Formula  Space group  Method  E_form [eV/atom]  observed
AgPdMoCl6  C2/m  r²SCAN+U+rVV10  -0.89  -
Sr2MnTaO6  C2/m  r²SCAN+U  -3.09  -
Na2Mn3F12  R3  r²SCAN+U  -2.75  -
Dy4Rh7Sn6  Im-3m  DFT-r2SCAN  -0.88  -
CsSrI2Cl  Pnma  r²SCAN+rVV10  -2.16  -
Bi2Te2Se  P-3m1  r²SCAN+D4  -0.31  Bi2Te2Se (R-3m): formation enthalpy = -102 kJ/mol (at 298 K, by electromotive force measurements)
Y2ScIn3  P4/mmm  DFT-PBE  -0.48  -
LaSbOSe2  P21/c  DFT-r2SCAN  -1.87  -